Simulation summary

[MACE-MPA-0 (machine-learned potential)] RuCoNiGe₆ (space group C2/m, monoclinic): mean atomic volume = 16.1 Å³ per atom
[DFT-PBE] Hf₂TiCN₂ (space group Imm2, orthorhombic): mean atomic volume = 11.3 Å³ per atom
[PET-OMAD-S (machine-learned potential)] Cd₂ZnS₂Se (space group P3m1, trigonal): mean atomic volume = 23.9 Å³ per atom
[PET-OMat-S (machine-learned potential)] Cd₂HfTiO₆ (space group R3, rhombohedral), -1% biaxial strain parallel to (0001): mean atomic volume = 12.2 Å³ per atom
[DFT-PBEsol] GaAl2As3 (space group P3m1), -0.8% uniaxial strain along [1-100]: mean atomic volume = 22.8 Å³ per atom
[SevenNet-0 (machine-learned potential)] TiMoRu₂Si₂ (space group Pmc2₁, orthorhombic): mean atomic volume = 14.3 Å³ per atom
[DFT-r2SCAN] Ba2OCl2 (space group Cmmm): mean atomic volume = 28.0 Å³ per atom
[DFT-PBE] Mn₅NiSnGe (space group Amm2, orthorhombic), -1.5% uniaxial deformation along [001]: mean atomic volume = 12.8 Å³ per atom
[GFN1-xTB (tight binding)] ordered Ge₀.₅₆₂₅Si₀.₄₃₇₅ (space group Pm, monoclinic): mean atomic volume = 23.2 Å³ per atom
[PET-OMAD-S (machine-learned potential)] ScTaO₄ (space group C2/c, monoclinic), at 10 GPa: mean atomic volume = 10.1 Å³ per atom
[DFT-PBEsol] ordered Ge₀.₅Si₀.₅O₂ (space group P2, monoclinic): mean atomic volume = 13.2 Å³ per atom
[PET-OMat-S (machine-learned potential)] Au₃In₂Sn (space group C2/m, monoclinic): mean atomic volume = 22.7 Å³ per atom
[MACE-MPA-0 (machine-learned potential)] SrSnO₃ (space group Imma, orthorhombic): mean atomic volume = 13.7 Å³ per atom; vs experiment: SrSnO3 (Pnma): volume = 13.13 Å³/atom (diffraction)
[DFT-PBEsol] anatase HfO₂: mean atomic volume = 13.8 Å³ per atom; vs experiment: HfO2 (P21/c): volume = 11.53 Å³/atom (diffraction)
[PET-MAD-S 1.6 (machine-learned potential)] BiSc2F9 (space group Cmmm): mean atomic volume = 18.8 Å³ per atom
[PET-OMat-S+D3(BJ) (machine-learned potential)] WMo4S10 (space group Cm), +3% biaxial strain in the (100) plane: mean atomic volume = 18.3 Å³ per atom
[SevenNet-l3i5 (machine-learned potential)] Pb4SnS3Te2 (space group I4mm), +1.5% biaxial strain in the (001) plane: mean atomic volume = 31.0 Å³ per atom
[EAM (force field)] hcp Fe, -1.5% uniaxial deformation along [112̄0]: mean atomic volume = 11.7 Å³ per atom; vs experiment: unstrained Fe (Im-3m): volume = 11.64 Å³/atom (10 K, diffraction)
[DFT-PBEsol] CdAlInTe₄ (space group I4̄, tetragonal), at 1 GPa: mean atomic volume = 31.9 Å³ per atom
[DFT-PBEsol] Sc₂TaNbO₈ (space group Pnc2, orthorhombic): mean atomic volume = 11.5 Å³ per atom
[DFT-r2SCAN] In4Al2P3Sb3 (space group Cm): mean atomic volume = 28.1 Å³ per atom
[PET-OMat-S (machine-learned potential)] PbZn4Se5 (space group I4/mmm), at 3 GPa: mean atomic volume = 20.9 Å³ per atom
[MACE-MPA-0+D3(BJ) (machine-learned potential)] zincblende HgTe, +0.8% uniaxial deformation along [001]: mean atomic volume = 35.5 Å³ per atom; vs experiment: unstrained HgTe (F-43m): volume = 33.70 Å³/atom (diffraction)
[DFT-PBE] simple cubic Sn: mean atomic volume = 29.3 Å³ per atom; vs experiment: Sn (I41/amd): volume = 27.06 Å³/atom (298 K, diffraction)
[rev-vdW-DF2] ordered GeS₀.₂₅Se₀.₇₅ (space group Pm, monoclinic), -0.8% biaxial strain parallel to (001): mean atomic volume = 22.7 Å³ per atom
[PBE+D3] Al4P2AsSb (space group P-42m), -1.2% uniaxial strain along [110]: mean atomic volume = 23.5 Å³ per atom
[MACE-MPA-0 (machine-learned potential)] monoclinic WO₃ (space group P2₁/c, monoclinic): mean atomic volume = 14.4 Å³ per atom; vs experiment: volume = 13.22 Å³/atom (diffraction)
[PET-MAD-S 1.6 (machine-learned potential)] AgCu₄As₃S₄ (space group Pm, monoclinic): mean atomic volume = 19.4 Å³ per atom
[DFT-PBEsol] Mo₂GaC MAX phase: mean atomic volume = 13.0 Å³ per atom
[DFT-PBE] IrPdSi2 (space group Pmn21): mean atomic volume = 14.7 Å³ per atom
[PET-OMat-S (machine-learned potential)] B2 TiPt: mean atomic volume = 16.0 Å³ per atom; vs experiment: volume = 16.26 Å³/atom (diffraction)
[optB88-vdW] Zr2SSeTe2 (space group P3m1): mean atomic volume = 27.6 Å³ per atom